First-principles data

tetragonal Fe5Si2B (#140); DFT-r2SCAN (remark: has imaginary modes; without LO-TO splitting); highest Γ-point phonon frequency: 505 cm^-1
spinel nickel germanate; r²SCAN+U (remark: without LO-TO splitting); highest Γ-point phonon frequency: 756 cm^-1
α-Zn2V2O7 (C2/c); DFT-r2SCAN (remark: without LO-TO splitting); highest Γ-point phonon frequency: 979 cm^-1
cubic cobalt manganese chromium sulfide (CoMnCr4S8) (#216); DFT-r2SCAN (remark: without LO-TO splitting); highest Γ-point phonon frequency: 372 cm^-1
monoclinic Sr4Te2SeS (#10); r²SCAN+rVV10 (remark: without LO-TO splitting); highest Γ-point phonon frequency: 185 cm^-1
MgAl2O4 spinel (Fd-3m); DFT-r2SCAN (remark: without LO-TO splitting); highest Γ-point phonon frequency: 770 cm^-1; vs experimental value: highest zone-centre phonon = 768 cm⁻¹ (cubic spinel, single crystal, confocal Raman)
tetragonal francium strontium vanadium oxide (Fr2SrV4O12) (#123); r²SCAN+U (remark: without LO-TO splitting); highest Γ-point phonon frequency: 998 cm^-1
monoclinic In2S3 (indium(III) sulfide) (#12); DFT-r2SCAN (remark: has imaginary modes; without LO-TO splitting); highest Γ-point phonon frequency: 359 cm^-1; vs experimental value: In2S3 (beta, I41/amd): highest zone-centre phonon = 368 cm⁻¹ (300 K, Raman)
monoclinic C4H6O4 (#14); r²SCAN+rVV10 (remark: without LO-TO splitting); highest Γ-point phonon frequency: 3096 cm^-1
tetragonal Ag5PO4Se (#129); DFT-r2SCAN (remark: without LO-TO splitting); highest Γ-point phonon frequency: 1000 cm^-1
triclinic AuSb2H4F16 (#2); r²SCAN+rVV10 (remark: without LO-TO splitting); highest Γ-point phonon frequency: 3263 cm^-1
MnFeB2 (Amm2); DFT-r2SCAN (remark: without LO-TO splitting); highest Γ-point phonon frequency: 792 cm^-1
tetragonal BeCa2Si2O7 (#113); DFT-r2SCAN (remark: without LO-TO splitting); highest Γ-point phonon frequency: 1016 cm^-1
half-Heusler IrNbGe (#216); DFT-r2SCAN (remark: without LO-TO splitting); highest Γ-point phonon frequency: 219 cm^-1
triclinic iron oxide (Fe10O11) (#2); r²SCAN+U (remark: without LO-TO splitting); highest Γ-point phonon frequency: 536 cm^-1
TiP2S6 (Fdd2); r²SCAN+rVV10 (remark: without LO-TO splitting); highest Γ-point phonon frequency: 624 cm^-1